Simulation summary

Task: estimate the DFT-PBE result for orthorhombic SnZnAs2 (Pna21).
Answer: volume 26.3 Å³/atom
Measurements on SnZnAs2 (I-42d) find a volume of 25.04 Å³/atom (diffraction).

Q: What does DFT-PBE give for tetragonal GaBeRu2NdGe (P4mm)?
A: The volume is 17.0 Å³/atom.

Task: estimate the DFT (r2SCAN) result for orthorhombic Rb2O2 (Immm).
Answer: volume 22.1 Å³/atom

Q: What does r2SCAN+U give for monoclinic CrFeNaO5 (P21)?
A: The volume is 16.1 Å³/atom.